KBCF₆ (space group P2₁/c) | r²SCAN | average volume per atom: 13.2 Å³ per atom [measured: volume = 13.65 Å³/atom (diffraction)]
RbCaTiCl₆ (space group C2/c) | r2SCAN+U+rVV10 | average volume per atom: 30.6 Å³ per atom
BaTmNpO₆ (space group P3̄1c) | r²SCAN | average volume per atom: 17.4 Å³ per atom
ScHfGa₂ (space group P4/mmm) | r²SCAN | average volume per atom: 18.3 Å³ per atom
Ag₄P₃Se₄ (space group P1̄) | r²SCAN | average volume per atom: 23.5 Å³ per atom
La₂YRu (space group Cmcm) | r²SCAN | average volume per atom: 29.6 Å³ per atom
Sc₂Ti₂Sb₂N (space group I4/mmm) | r²SCAN | average volume per atom: 18.3 Å³ per atom
SrNi₂Cu (space group R3m) | r²SCAN | average volume per atom: 18.5 Å³ per atom
Sc₃ZnO (space group Cmcm) | r²SCAN | average volume per atom: 16.6 Å³ per atom
Ba₂SrCa (space group P2/m) | r²SCAN | average volume per atom: 57.5 Å³ per atom
Li₂BiWO₆ (space group R3) | r²SCAN | average volume per atom: 11.3 Å³ per atom
CaAg₂F₈ (space group C2/c) | r²SCAN | average volume per atom: 16.1 Å³ per atom